Simulation summary

Task: estimate the AMSET without the carriers' screening of phonons (r2SCAN's bands fitted to HSE06's, with spin-orbit coupling) result for I-Cu₂WSe₄.
Answer: share of polar phonons in the pure crystal's scattering of electrons at 600 K 75 %, ratio of the best axis's peak power factor with electrons at 600 K by AMSET to the worst axis's at that doping 1.5, peak power factor with electrons at 600 K by AMSET along the best axis 16.4 μW/(cm K²), conductivity with 10¹⁹ electrons per cm³ at 600 K by AMSET 9 S/cm and mobility with 10¹⁹ electrons per cm³ at 600 K by AMSET 6 cm²/(V s)

Task: estimate the r²SCAN result for orthorhombic Lu₂Co₃B₆ (Cmmm, no. 65).
Answer: magnetic moment 0.00 μB per atom

Q: What does HSE give for double perovskite Cs₂NaMoCl₆?
A: The formation energy is -1.76 eV per atom.

Q: What does r2SCAN, Reuss's bound at 300 K give for Sc₂SnC MAX phase?
A: The Reuss bulk modulus at 300 K by r2SCAN is 95.7 GPa.

Q: What does r²SCAN give for rhombohedral Ca₃UO₆ (R3̄, no. 148)?
A: The volume is 15.2 Å³ per atom.
Experimentally, Ca3UO6 (P21) has a volume of 14.16 Å³/atom (diffraction).

Q: What does ensemble Monte Carlo (on r2SCAN's valleys corrected by HSE06) give for orthorhombic AuAlTe₂ (Ibam, no. 72)?
A: The fall of the electrons' velocity between the field of its maximum and twice that field is 28 %, the maximum drift velocity of electrons is 1.14 10⁷ cm/s, the field at which electrons reach 90% of their maximum velocity is 15 kV/cm, the electron mobility along the field by Monte Carlo is 1100 cm²/(V s), the field at the electrons' peak velocity is 23 kV/cm and the mean energy of electrons at 100 kV/cm is 0.526 eV.

Q: What does r²SCAN give for a (201) slab of orthorhombic YPd₂Ge (Pnma, no. 62)?
A: The work function is 3.92 eV.

Task: estimate the r2SCAN+rVV10 result for a (101̄3) slab of hexagonal LaPdSb (P6₃/mmc, no. 194).
Answer: work function 2.80 eV